DFT results

| compound | space group | system | functional | remark | result | experiment |
|---|---|---|---|---|---|---|
| Co2PdAu6 | C2/m, no. 12 | - | r²SCAN | - | density ρ 16.06 g/cm³; avg. NN distance rNN 2.749 Å; lattice parameter a 9.061 Å; unit-cell parameter b 4.132 Å; lattice constant c 8.386 Å; β (conventional cell) 112.1 ° | - |
| IrCu3 (10-10) surface | P6_3/mmc, no. 194 | 13.4 Å film | PBEsol | - | average DOS within approximately ±0.2 eV of the Fermi level 1.023 states/eV per atom | - |
| SnGe2 | I4_1/amd, no. 141 | - | mBEEF | - | average DOS within approximately ±0.2 eV of the Fermi level 0.035 states/eV per atom | - |
| Ti2Rh (001) surface | I4/mmm, no. 139 | 19.4 Å film | WC | doubtful: it includes the strain energy of another functional's geometry | surface energy γ 2.81 J/m^2 | - |
| CaMnCl6 | C2 | sheet, 2 layers | HISS | - | calculated band-gap energy 2.69 eV | - |
| Cs2CaF4 (001) surface | I4/mmm, no. 139 | 7.4 Å film | vdW-DF3-opt2 | - | surface energy γ 0.23 J/m^2 | - |
| Ga2Al3N5 | R3m, no. 160 | neutral V_N (site 1 of 5), 40-atom cell | PBEsol | - | calculated largest gap near EF 1.733 eV; calculated highest occupied to lowest unoccupied eigenvalue gap 0.000 eV | Al0.6Ga0.4N (alloy, wurtzite, P63mc): band gap = 4.72 eV (film, 295 K, optical transmission) |
| InSbS | Cm, no. 8 | - | HSE12 | - | calculated band-gap energy 1.61 eV | - |
| Sr2Pd4P3 (100) surface | I-4m2, no. 119 | 4.2 Å film | r²SCAN+rVV10 | - | vacuum work function 3.87 eV | - |
| InGaSeS | Ima2, no. 46 | - | PET-OMat-S (machine-learned potential) | - | E_f -0.52 eV atom⁻¹ | - |
| YZr5In6 (001) surface | Immm, no. 71 | 6.7 Å film | SevenNet-l3i5 (machine-learned potential) | - | surface energy γ 1.11 J/m^2 | - |
| Ti5TaC5 | P-1, no. 2 | - | r²SCAN+rVV10+SOC | - | average DOS within approximately ±0.4 eV of the Fermi level 0.346 states/eV per atom | - |
| Mn5Si3-type Zr5Si3 | P6_3/mcm, no. 193 | Bi_Zr (8-fold site), 1 in 20 | r²SCAN | - | lattice parameter a 8.032 Å; lattice constant c 5.592 Å; average distance from the dopant site to its 8 nearest neighbors 2.923 Å; change in cell volume per atom 1.280 % | - |
| LaAl | Cmcm, no. 63 | Cd_Al (4-fold site), 12.5% Cd | r²SCAN+SOC | - | average DOS within approximately ±0.4 eV of the Fermi level 0.613 states/eV per atom | - |
| Cs3PoSe | P-6, no. 174 | S_Po (site 2 of 2), 1 in 6 | r²SCAN | - | lattice parameter a 9.704 Å; lattice constant c 6.019 Å; average distance from the dopant site to its 9 nearest neighbors 3.790 Å; change in cell volume per atom -3.385 % | - |
| MgNi2IrO6 | R3 | Sn substituting for Ni (site 1 of 2), 1 in 8 | SCAN0 | doubtful | calculated largest gap near EF 0.446 eV; calculated highest occupied to lowest unoccupied eigenvalue gap 0.000 eV; net spin magnetization integrated over the cell 4 Bohr magnetons; maximum local spin moment 1.693 Bohr magnetons | - |
| Rb2ZnPo2 | Ibam, no. 72 | neutral V_Po, 30-atom cell | DSH | - | calculated largest gap near EF 1.968 eV; calculated highest occupied to lowest unoccupied eigenvalue gap 1.968 eV | - |
| alpha-Sn | Fd-3m | Re substituting for Sn, 1 in 32 | PBEsol | - | substitution energy E_sub 3.88 eV | - |
| KPbF2Br | Cmcm | (100) surface, 8.9 Å film | HSE06 | - | valence band maximum below the vacuum level 6.93 eV | - |
| Sr2Pd6BSi | C2/m | neutral O interstitial, 30-atom cell | HSE06 | - | average DOS within approximately ±0.4 eV of the Fermi level 0.293 states/eV per atom | - |
| TiMo3Se7Te | P1, no. 1 | - | HSE06 | - | average DOS within approximately ±0.4 eV of the Fermi level 0.241 states/eV per atom | - |
| Ba2BiNbO6 | I4/m, no. 87 | Zr_Nb, 1 in 4 | PBEsol | - | substitution energy E_sub -0.20 eV | - |
| TiCr3C2Si2 | P3m1, no. 156 | Cl_C (next to 3 Cr and 3 Ti), 1 in 8 | OFR2 | doubtful | net spin magnetization integrated over the cell 5.032 Bohr magnetons | - |
| ScHfTe4 | P2/m | Ti substituting for Hf, 1 in 4 | MACE-MPA-0 (machine-learned potential) | doubtful: it includes the strain energy of another functional's geometry | substitution energy E_sub 0.46 eV | - |
| BaAu2Sn | P63/mmc | In substituting for Sn, 1 in 8 | r²SCAN | - | lattice parameter a 4.779 Å; lattice constant c 11.28 Å; average distance from the dopant site to its 6 nearest neighbors 2.818 Å; change in cell volume per atom -0.047 % | - |
| MgMnAu2 | P4/mmm | V substituting for Mn, 1 in 8 | GAM | - | average DOS within approximately ±0.4 eV of the Fermi level 0.472 states/eV per atom; spin polarisation near the Fermi level -3.79 %; net spin magnetization integrated over the cell 33.42 Bohr magnetons; maximum local spin moment 4.103 Bohr magnetons | - |
| BeZnTeS | Cm | - | PET-OMat-S (machine-learned potential) | - | arithmetic mean of the Voigt and Reuss shear moduli 33.83 GPa; Young's modulus (Voigt–Reuss–Hill average) 85.25 GPa; maximum zone-centre vibrational frequency of the computational cell 504.8 cm⁻¹; energy of mixing ΔE_mix (reference states: BeZnTe2 and BeZnS2, both in space group R3m) 62.41 meV/atom; νH 0.260; longitudinal acoustic velocity (polycrystalline average) 4.792 km/s | - |
| AgZn2GaO4 | I-42m | neutral Ag vacancy, 32-atom cell, from the pure elements | r²SCAN+SOC | doubtful: it includes the strain energy of another functional's geometry | formation energy 1.14 eV | - |
| NaBTiO4 | I-4 | Zn substituting for B, 1 in 5 | PET-OMat-S (machine-learned potential) | - | substitution energy E_sub 3.96 eV | - |
| AgIn5Te8 | P-42m | Sb substituting for Te (next to 1 Ag and 2 In), 1 in 16 | r²SCAN+SOC | doubtful: it includes the strain energy of another functional's geometry | substitution energy E_sub 1.13 eV | - |
| wolframite-type ScTaO4 | - | Ag_Sc, 12.5% Ag | PBE0 | - | calculated largest gap near EF 3.326 eV; calculated highest occupied to lowest unoccupied eigenvalue gap 2.836 eV; net spin magnetization integrated over the cell 2 Bohr magnetons; maximum local spin moment 0.890 Bohr magnetons | - |
| CdTiTeO6 | P312 | - | r²SCAN+D3(BJ)-ATM | doubtful | hole conductivity effective mass (directional harmonic mean) 1.935 m₀ | - |